Simulation summary

Crystal	Space group	System	Theory	Result	measured
MgCd3S2Se2	Amm2	(010) biaxial strain, ε = +2.4%	PBE+D3(BJ)	V/N 26.7 Å3/atom	-
Hf6GaSn	P-6m2	-	PET-OMat-S (machine-learned potential)	V/N 21.0 Å3/atom	-
Mg2GeHfO6	R3	-	SevenNet-0+D3(BJ) (machine-learned potential)	E_f -2.75 eV atom⁻¹	-
Ru2SnSeS2	Pc	(010) biaxial strain, ε = +1%	PBE	V/N 18.4 Å3/atom	-
33R-SiC	-	-	PBEsol	V/N 10.3 Å3/atom	SiC (P3m1): volume = 10.34 Å³/atom (diffraction)
Mg3CdZn2O6	P3m1	pressurized to 7.5 GPa	PET-OMat-S+D3(BJ) (machine-learned potential)	V/N 9.8 Å3/atom	-
NbWAl10	P312	(0001) biaxial strain, ε = -0.75%	MACE-MPA-0 (machine-learned potential)	ΔE vs. the undeformed cell 1.532 meV/atom; ⟨σ∥⟩ (tension positive) -2.175 GPa	-
SnSiO4	I41md	constrained to the GeSiO4 lattice	r2SCAN	theoretical energy gap 5.17 eV	-
InAlO3	R32	(11-20) biaxial strain, ε = -0.75%	PBE+D3(BJ)	CBM effective mass 0.25 m₀	-
CaGe6N8	Imm2	-	PET-MAD-S 1.6 (machine-learned potential)	V/N 13.7 Å3/atom	-
BaSrBi4O12	P2/m	-	MACE-MPA-0 (machine-learned potential)	Voigt–Reuss–Hill shear modulus 25.99 GPa; Young's modulus E in the Hill approximation 68.46 GPa; Poisson's ratio νH in the Hill approximation 0.317; longitudinal wave speed cL in a polycrystal 3.858 km s⁻¹; vt (polycrystal) 1.996 km s⁻¹; elastic Debye temperature θD 255.2 K	-
Cr	Im-3m	-	PET-OMat-S (machine-learned potential)	bulk modulus K 204 GPa	bulk modulus = 160 GPa (298 K)